Calculated properties

rhombohedral Sc$_{3}$S$_{2}$ (No. 166)
functional: PBEsol
formation enthalpy: -1.61 eV/atom

tetragonal CaSiAs$_{2}$ (No. 122)
functional: mBEEF
formation enthalpy: -0.67 eV/atom

monoclinic CaAs$_{2}$ (No. 11)
functional: MS2
remark: doubtful: it includes the strain energy of another functional's geometry
formation enthalpy: -0.79 eV/atom

rhombohedral In$_{4}$NAs$_{2}$P (No. 160)
functional: HSE06
formation enthalpy: -0.06 eV/atom

tetragonal MgTiTa (No. 129)
functional: MACE-MPA-0 (machine-learned potential)
formation enthalpy: 0.07 eV/atom

TaNb3N4O4 (Cm)
functional: PBEsol
formation enthalpy: -1.83 eV/atom

orthorhombic WRu$_{3}$N$_{4}$ (No. 25)
functional: HSE06
remark: doubtful: it includes the strain energy of another functional's geometry
formation enthalpy: 0.40 eV/atom

tetragonal HfNb$_{2}$VC$_{4}$ (No. 123)
functional: HSE06
remark: doubtful: it includes the strain energy of another functional's geometry
formation enthalpy: -0.65 eV/atom

trigonal GaB$_{2}$Sb$_{3}$ (No. 156)
functional: PET-OMAD-S (machine-learned potential)
formation enthalpy: 0.33 eV/atom

TiMnNiAl (F-43m)
functional: PET-OMat-S (machine-learned potential)
formation enthalpy: -0.44 eV/atom

orthorhombic CsRbHgGeSe$_{4}$ (No. 23)
functional: SCAN+rVV10
formation enthalpy: -0.80 eV/atom

B19 MoRh (Pmma)
functional: r2SCAN
formation enthalpy: -0.19 eV/atom

monoclinic Bi$_{2}$Te$_{2}$Se (No. 11)
functional: MS1
formation enthalpy: -0.16 eV/atom
experiment: Bi2Te2Se (R-3m): formation enthalpy = -101.6 kJ/mol (powder, 298 K, EMF of concentration cells)

In2TiF6 (C2/m)
functional: WC
remark: doubtful: it includes the strain energy of another functional's geometry
formation enthalpy: -2.62 eV/atom

cubic Fr$_{2}$TlInBr$_{6}$ (No. 225)
functional: PBEsol
formation enthalpy: -1.35 eV/atom

monoclinic CsInSe$_{2}$ (No. 15)
functional: PBEsol
formation enthalpy: -0.90 eV/atom

tetragonal Ag$_{2}$InGaSe$_{4}$ (No. 82)
functional: PET-OMat-S (machine-learned potential)
formation enthalpy: -0.44 eV/atom

double perovskite Ba$_{2}$MgTeO$_{6}$
functional: rSCAN
formation enthalpy: -2.54 eV/atom

trigonal Co$_{2}$AlSi$_{2}$ (No. 164)
functional: RPA@r2SCAN
formation enthalpy: -0.38 eV/atom

monoclinic Mg$_{2}$Cd$_{4}$S$_{3}$Se$_{3}$ (No. 10)
functional: SevenNet-0 (machine-learned potential)
formation enthalpy: -0.74 eV/atom

half-Heusler ScAuPb
functional: rSCAN
remark: doubtful: it includes the strain energy of another functional's geometry
formation enthalpy: -0.67 eV/atom

cubic PtRuAl$_{2}$ (No. 225)
functional: RPA@r2SCAN
remark: doubtful: it includes the strain energy of another functional's geometry
formation enthalpy: -0.92 eV/atom

YSc3C2 (R-3m)
functional: HSE06
formation enthalpy: -0.56 eV/atom

Mn3CrRu4 (Im-3m)
functional: PET-OMat-S (machine-learned potential)
formation enthalpy: 0.05 eV/atom